DFT results

crystal & symmetry & method & volume [Å^3/atom] & expt. \\
\hline
zinc-blende CdTe & F-43m & PET-OMat-S (machine-learned potential) & 36.4 & volume = 34.01 Å³/atom (diffraction) \\